Calculated properties

Hf2SnS4Se2 (P-3m1) | revPBE0 | computed smallest direct gap: 2.437 eV
rhombohedral CaInAsSe (#160) | PBEsol | computed smallest direct gap: 0.422 eV
trigonal CdZn7S7Se (#156) | PBEsol | computed smallest direct gap: 0.726 eV
trigonal In4Ga2Te3Se3 (#156) | LDA | computed smallest direct gap: 0.176 eV
orthorhombic B7N3P3As (#44), +2.4% uniaxial deformation along [001] | LDA | computed smallest direct gap: 0.443 eV
1T-tin diselenide (#164), +0.75% (10-10) biaxial strain | N12-SX | computed smallest direct gap: 1.900 eV | hole eff. mass (directional harmonic avg.): 0.430 mₑ; vs experimental value: unstrained SnSe2 (CdI2 type, P-3m1): smallest direct gap = 1.62 eV (single crystal, 300 K, forbidden direct transitions, optical absorption edge)
rhombohedral Al8PAs5Sb2 (#160), -0.5% (11-20) biaxial strain | SCAN+rVV10 | computed smallest direct gap: 1.037 eV
triclinic C6H14N4O4Se2 (#2) | r²SCAN+D3(BJ) | computed smallest direct gap: 2.395 eV
La3CuHfSe7 (P63) | r2SCAN | computed smallest direct gap: 2.150 eV
rhombohedral SbGaO3 (#160), in the SbAlO3 lattice | HSE06 | computed smallest direct gap: 4.375 eV
BaSiO3 (P212121), -3.6% biaxial strain in the (100) plane, other dimensions held | M05 | computed smallest direct gap: 8.178 eV
Cd2Zn3Se5 (I-4m2), +3.6% biaxial strain in the (001) plane, other dimensions held | RS-DDH | computed smallest direct gap: 1.633 eV
Al7P2BiSb4 (R3m) | HSE06 | computed smallest direct gap: 0.515 eV
monoclinic SiSe2 (silicon diselenide) (#14) | HSE06 | computed smallest direct gap: 3.277 eV
triclinic C24H15F6O8BiS8 (#2) | revM06 | computed smallest direct gap: 2.118 eV
massicot (lead(II) oxide), 1 GPa | r²SCAN+rVV10 | computed smallest direct gap: 2.564 eV; vs experimental value: PbO (P4/nmm) at ambient pressure: smallest direct gap = 2.84 eV (300 K, optical absorption)
Rb2CuAgHfTe4 (C222), at 4 GPa | N12 | computed smallest direct gap: 1.520 eV
rhombohedral CAl4Cl6O (#160), 1 GPa | PBEsol+D3(BJ) | computed smallest direct gap: 2.379 eV
ZrSiC2 (P3m1), -0.75% biaxial strain in the (0001) plane | r2SCAN | computed smallest direct gap: 0.506 eV
orthorhombic ZnSnAsP (#24), +2.4% uniaxial deformation along [100] | PBEsol | computed smallest direct gap: 0.230 eV
hexagonal NaTaO2 (#194) | DD-r²SCANH | computed smallest direct gap: 2.712 eV
tetragonal MgHg2ZnTe4 (#82), in the CdHg2ZnTe4 lattice | HSE06 | computed smallest direct gap: 1.206 eV
orthorhombic LiZnCl3 (#36) | r²SCAN+D3(BJ) | computed smallest direct gap: 5.025 eV
double perovskite LiLa2NbO6 | mBEEF | computed smallest direct gap: 4.077 eV
triclinic Cd2Zn3Te2O3 (#1) | HSE06 | computed smallest direct gap: 1.141 eV
trigonal CsNa2Cl3 (#164) | r2SCAN | computed smallest direct gap: 5.224 eV
ZnSiO3 (Cmcm) | PBE0 | computed smallest direct gap: 5.848 eV | median ħω of optical transitions: 14.65 eV
NaCl-type barium sulfide | GW (G0W0@HSE06) | computed smallest direct gap: 4.009 eV; vs experimental value: smallest direct gap = 3.94 eV (NaCl structure, 2 K, at X)
ZnTe (R3m) | LDA | computed smallest direct gap: 1.316 eV; vs experimental value: ZnTe (zincblende, F-43m): band gap = 2.3 eV
monoclinic RbNaZnSe2 (#15), in the RbNaZnS2 lattice | HSE06 | computed smallest direct gap: 3.232 eV
tetragonal AgGaTe2 (silver gallium telluride) (#115) | r²SCAN0 | computed smallest direct gap: 1.429 eV; vs experimental value: AgGaTe2 (chalcopyrite, I-42d): band gap = 1.32 eV (298 K, direct)
monoclinic AgAuAl2O4 (#5) | HSE06+D3 (remark: doubtful: it relaxed to a cell whose proportions differ from the given one's by over 8%) | computed smallest direct gap: 3.209 eV